First-principles data

With r²SCAN+rVV10, we obtain for Li2CrF6 (space group No. 136) an E_f of -3.0 eV per atom.
Calculations on Li2ZrTeO6 (space group No. 146) (start: r²SCAN) with GW (G0W0@r²SCAN) yield a calculated energy gap of 5.6 eV. In experiments on it, the band gap is 4.08 eV.
With r²SCAN+rVV10, we obtain for CsAuSe3 (space group C2/c) a calculated density of 6.04 g/cm³, an energy relative to the most stable decomposition products of 3 meV per atom and an atomisation energy per atom of 3.09 eV per atom.
With DFT-r2SCAN, we obtain for Ca3SiO (space group Pnma) an E_f of -1.6 eV per atom.
Calculations on Sr2Mg2ON2 (space group R-3m) with DFT-r2SCAN yield a net magnetic moment μ of 0.0 μB/atom.
With DFT-HSE06, we obtain for Rb2AgBiI6 (space group No. 164) a calculated energy gap of 2.7 eV.
Calculations on AgBaSF (space group No. 129) with DFT-HSE06 yield a calculated energy gap of 2.5 eV.
With r²SCAN+U, we obtain for NaBiV2O6 (space group No. 107) a max. atomic moment of 0.71 μB, a magnetic polarization J of 0.00 T and a ferromagnetic stabilization energy relative to the lowest competing magnetic order of -10 meV per magnetic atom.
Calculations on Hf9Fe2Ni6 (space group No. 162) with DFT-r2SCAN yield a calculated density of 12.33 g/cm³, an energy relative to the most stable decomposition products of 138 meV per atom, an atomisation energy per atom of 5.82 eV per atom and a density of states at the Fermi level of 0.65 per eV per atom.
Calculations on TiAu2 (space group No. 139) (no spin) with DFT-r2SCAN yield a rigidity modulus of 40 GPa and a Young's modulus of elasticity of 110 GPa.
With DFT-r2SCAN, we obtain for La4O5 (space group P-3m1) a mean atomic volume of 20 Å^3/atom.
Calculations on Ta2VN3 (space group P-62m) with DFT-r2SCAN yield a net magnetic moment μ of 0.0 μB/atom.